First-principles data

SrNbNO2 (P4/mmm)
functional: LDA
calculated band gap: 0.00 eV
measured: SrNbNO2 (alloy, I4/mcm): band gap = 1.9 eV (optical absorption edge)

TaCo2Ga (P4/mmm)
functional: PBEsol
formation energy: -0.24 eV/atom

C10H9BrClNO2 (P21), at 2 GPa
functional: HSE06+D3
longest distance from C to its first shell of neighbours: 1.495 Å
change in volume: -9.855 %

Co3Ni2AgSb6 (R-3)
functional: PET-OMat-S (machine-learned potential)
volume: 18.2 Å³/atom

Y4AuAsSe2 (Imma)
functional: r2SCAN
formation energy: -1.68 eV/atom

Sc5HfCu4 (P4/mmm)
functional: MGGAC
density of states within about 0.2 eV of the Fermi level: 0.750 states/eV per atom

VRh8 (I4/mmm), at 9 GPa
functional: PET-OMAD-S (machine-learned potential)
volume: 13.0 Å³/atom

NbWSe2Te2 (P3m1), (0001) biaxial strain, ε = +0.5%
functional: rev-vdW-DF2
remark: doubtful: the average over energy may be far from the value at the Fermi level itself, and can even change the other way
density of states within about 0.4 eV of the Fermi level: 0.487 states/eV per atom

AgZn5 (F-43m)
functional: HSE06
formation energy: 0.01 eV/atom

C2Si3 (Imma)
functional: GFN1-xTB (tight binding)
remark: doubtful: it relaxed to a cell whose proportions differ from the given one's by over 8%
volume: 13.5 Å³/atom

Hg3SnSe2Br6 (C2/m)
functional: PET-MAD-S 1.6 (machine-learned potential)
elastic Debye temperature: 132.8 K

CaBeNH (P3m1)
functional: SevenNet-0 (machine-learned potential)
shear modulus (Hill average): 36.15 GPa
Young's modulus (Hill average): 94.10 GPa
elastic constant C11: 134.1 GPa
elastic constant C12: 70.35 GPa
elastic constant C13: 42.34 GPa
elastic constant C33: 134.7 GPa